Simulation summary

LDA predicts that vacancy-ordered double perovskite Cs₂PbCl₆ (Fm-3m, cubic) has an atomic volume of 28.3 Å^3/atom. In experiments on it, the volume is 31.38 Å³/atom (diffraction). AM05 predicts that ordered Sn₀.₅Ge₀.₂Si₀.₃ (R3m, rhombohedral) has an atomic volume of 27.9 Å^3/atom. r²SCAN gives BaZn₂Ni (R3m, rhombohedral) an atomic volume of 22.5 Å^3/atom. LDA gives NiAs-type IrSb (ε_[1-100] = +3.6%, uniaxial) an atomic volume of 19.4 Å^3/atom. r²SCAN gives Sc₂Pd₂CuAu (Amm2, orthorhombic) an atomic volume of 16.8 Å^3/atom. vdW-DF-C09 predicts that Cd₃HgZn₂Te₆ (P3m1, trigonal) has an atomic volume of 32.8 Å^3/atom. r²SCAN predicts that Co₂MnNiB₂ (Fmm2, orthorhombic) has an atomic volume of 9.0 Å^3/atom. r²SCAN predicts that GaAl₃BAs₅ (R3m, rhombohedral) (under biaxial strain of -2.25% in the (0001) plane) has an atomic volume of 20.4 Å^3/atom.